BaSi2 (Pnma): theory against experiment

Formation energy
- calculated, PET-MAD-S 1.6 (machine-learned potential): -0.47 eV/atom
- calculated, PET-OMat-S+D3(BJ) (machine-learned potential): -0.354 eV/atom
- calculated, GGA-PBEsol: -0.381 eV/atom
- calculated, PET-OMat-S (machine-learned potential): -0.349 eV/atom
- calculated, r²SCAN: -0.455 eV/atom
- calculated, rev-vdW-DF2: -0.346 eV/atom
- expt.: -36.6 kcal/mol, or -0.529 eV/atom (formation enthalpy, 298 K)
- expt.: -140 kJ/mol, or -0.484 eV/atom (formation enthalpy, powder, Knudsen effusion vapour pressures)